| formula | symmetry | case | method | remark | result | experimental value |
|---|---|---|---|---|---|---|
| WPtSe2Te2 | - | sheet | optB86b-vdW | doubtful | electron work function 4.75 eV | - |
| Sn2Pd2Ca | I4/mmm, No. 139 | - | HSE | - | calculated band gap Eg 0.00 eV | - |
| Pb7Gd3 | Cmmm, No. 65 | - | MACE-MPA-0 (machine-learned potential) | - | bulk modulus B0 47 GPa | - |
| IrAgS2 | P-3m1, No. 164 | - | r²SCAN | - | atomic volume 17.5 Å^3/atom | - |
| spinel Ni3Se4 | - | +1% equibiaxial strain in (001) | r²SCAN | - | atomic volume 17.6 Å^3/atom | unstrained Ni3Se4 (C2/m): volume 16.79 Å³/atom (diffraction) |
| Pd10Au2In3Bi | Pmmm | - | TM | doubtful: it includes the strain energy of another functional's geometry | formation enthalpy -0.43 eV/atom | - |
| NiNbSi | Imma, No. 74 | - | SevenNet-0 (machine-learned potential) | - | θD from the mean sound velocity 422.6 K | - |
| C11H17NO3 | P1, No. 1 | - | r²SCAN+D3(BJ) | - | atomic volume 8.4 Å^3/atom | volume 8.79 Å³/atom (150 K, diffraction) |
| Ti2TeSe | P-6m2 | - | SevenNet-l3i5 (machine-learned potential) | without LO-TO splitting | ω_max(Γ) 217 1/cm | - |
| C14H8Fe2N6O4S4 | P-1, No. 2 | at a pressure of 6 GPa | HSE06+D3 | - | longest Fe bond length in the first coordination shell 1.750 Å; volume change -22.40 % | - |
| wurtzite ZnTe | P63mc | -1.5% biaxial strain in the (11-20) plane | HSE | - | atomic volume 28.5 Å^3/atom | unstrained ZnTe (P63mc): volume 27.59 Å³/atom (diffraction) |
| CrFeSe2F2 | Pm | - | r²SCAN-L | - | DOS within ~0.2 eV of EF 0.335 states/eV per atom; DOS spin polarization near EF -6.43 %; largest on-site spin moment 2.963 Bohr magnetons | - |
| Ti3N4 | Pnma, No. 62 | with the lattice vectors of Zr3N4 | HSE | doubtful: a control may not isolate what it is meant to, or may not be quite as described | calculated lowest direct band-gap energy E_dir 1.969 eV | - |
| Ti4Ru2NiAl9 | P4mm | +3% uniaxial strain along [001], other dimensions held | GGA-PBEsol | - | DOS within ~0.4 eV of EF 0.708 states/eV per atom; strain energy per atom 7.296 meV atom⁻¹; axial stress under uniaxial loading (tensile positive) 5.363 GPa | - |
| ordered Mg0.5Zn0.5SnTe2 | Pmm2, No. 25 | - | HSE | - | calculated band gap Eg 0.64 eV | - |
| β-acetonitrile (C2H3N) | - | at a pressure of 2 GPa | r²SCAN+D3(BJ) | - | calculated lowest direct band-gap energy E_dir 6.759 eV | - |
| SnCoFeCuGe | Pmma, No. 51 | spiral magnetic structure, 90° turn angle | GGA-PBEsol | - | magnetization M 0.00 μB/atom | - |
| CuTmGe | P63mc, No. 186 | +2.4% [11-20] uniaxial strain, lateral dimensions fixed | GGA-PBEsol | - | calculated band gap Eg 0.00 eV | - |
| BaSr3O4 | Cmmm | - | MACE-MPA-0 (machine-learned potential) | - | atomic volume 18.6 Å^3/atom | - |
| C12H4F4Cl2O2 | P-1, No. 2 | at a pressure of 3 GPa | DFT-LDA | - | atomic volume 9.7 Å^3/atom | - |
| GaAgPdPt | P4mm, No. 99 | - | r²SCAN+SOC | - | DOS within ~0.2 eV of EF 0.256 states/eV per atom; mean Fermi speed 9.150 10⁵ m/s | - |
| TlGeBiI6 | P312, No. 149 | with the lattice vectors of CsGeBiI6 | MS0 | doubtful | electron effective mass m* 0.40 m₀ | - |
| ordered In0.25Sc0.75N | Imm2, No. 44 | with the lattice vectors of GaSc3N4 | GGA-PBEsol | - | bulk modulus B0 212 GPa | - |
| Cu5Co3 | P4mm, No. 99 | - | SevenNet-l3i5 (machine-learned potential) | - | lowest ω_opt(Γ) (< 0 if imaginary) 122.1 1/cm | - |